Computed values

PBE run on hexagonal HfMoP (space group P-62m) (remark: doubtful: it includes the strain energy of another functional's geometry) finished: energy of formation = -1.0 eV per atom
revPBE run on GeO, two-dimensional crystal finished: mean electron mass = 0.73 electron masses
r2SCAN run on cubic MnTe (space group Fm-3m) (remark: not the ground state; without LO-TO splitting) finished: top optical phonon = 116 cm⁻¹ [observed: MnTe (F-43m): highest zone-centre phonon = 190 cm⁻¹ (film, 17 K, Raman scattering)]
PBE+D3(BJ) run on hexagonal CuMgS2 (space group P-6m2) finished: volume = 19 Å³ per atom
rev-vdW-DF2 run on hexagonal NbWS2Te2 (space group P-6m2) finished: lattice constant a = 3.414 Å, lattice constant c = 13.03 Å, density = 7.524 g/cm³, mean distance to the nearest neighbour = 2.614 Å, shortest distance from W to its first shell of neighbours = 2.727 Å, longest distance from W to its first shell of neighbours = 2.727 Å
WC run on tetragonal In2GaP3 (space group I-4m2) finished: mean electron mass = 0.07 electron masses
PBEsol run on orthorhombic TiMo6 (space group Fmmm), biaxially strained by -0.8% in the (010) plane finished: calculated band gap = 0.0 eV
r2SCAN run on β-Si3N4 finished: lowest optical phonon at the zone centre (negative if imaginary) = 184.9 cm⁻¹
vdW-DF-cx run on ScZnAlO4 (space group R3m), -3% biaxial strain in the (0001) plane (remark: doubtful) finished: hole mass (harmonic mean over directions) = 1.957 m_e
PBE0@PBE run on rhombohedral Ge2SiN4 (space group R3m), biaxially strained by -0.75% in the (0001) plane finished: calculated band gap = 3.8 eV
PBEsol run on orthorhombic Zr3TiO8 (space group Amm2), external pressure of 12 GPa finished: volume = 10 Å³ per atom
LDA run on rhombohedral K4HgAs2 (space group R-3m) finished: mean electron mass = 0.25 electron masses
PBE run on cubic InAuPdSb (space group F-43m) finished: volume = 21 Å³ per atom
LDA run on cubic NiSc (space group Pm-3m) (remark: without LO-TO splitting) finished: top optical phonon = 197 cm⁻¹
PBEsol run on Sn2GeSi (space group P-4m2) (remark: doubtful) finished: elastic constant C44 = 37.13 GPa, Poisson's ratio (Hill average) = 0.276, Vickers hardness (empirical estimate) = 4.529 GPa, longitudinal speed of sound in a polycrystal = 4.370 km/s, transverse speed of sound in a polycrystal = 2.432 km/s, elastic Debye temperature = 266.6 K
r2SCAN run on B2 ScAl, biaxially strained by -2.4% in the (001) plane (remark: doubtful: differences from other cells or methods may come from unequal k-meshes, smearings or other settings; without LO-TO splitting) finished: top optical phonon = 299 cm⁻¹
AM05 run on orthorhombic MgHg2O3 (space group Cmc2_1) finished: lowest optical phonon at the zone centre (negative if imaginary) = 31.65 cm⁻¹
PBE+D3(BJ) run on monoclinic CdSnCu2Se4 (space group C2) finished: calculated band gap = 0.0 eV [observed: CdSnCu2Se4 (I-42m): band gap = 0.96 eV]
rev-vdW-DF2 run on trigonal YGe2SbTe5 (space group P3m1) finished: volume = 30 Å³ per atom
PBE run on W3CrO12 (space group Pmmm) finished: energy of formation = -1.9 eV per atom
MACE-MPA-0 (machine-learned potential) run on trigonal InAlPSb (space group P3m1) (remark: without LO-TO splitting) finished: top optical phonon = 398 cm⁻¹
revPBE run on tetragonal CaCo2P2 (space group I4/mmm) finished: density of states within about 0.2 eV of the Fermi level = 0.533 states/eV per atom, spin polarisation near the Fermi level = 30.59 %, largest spin moment on one atom = 0.549 μB [observed: ordered moment = 0.32 μB (collapsed tetragonal, powder, for Co, neutron diffraction)]
AM05 run on In2AlN3 (space group P3m1), -1% biaxial strain in the (0001) plane finished: hole mass (harmonic mean over directions) = 0.206 m_e
MACE-MPA-0 (machine-learned potential) run on MoPt2-type VNi2, under uniaxial strain of -3% in the [010] direction finished: volume = 12 Å³ per atom [observed: unstrained VNi2 (Immm): volume = 11.57 Å³/atom (diffraction)]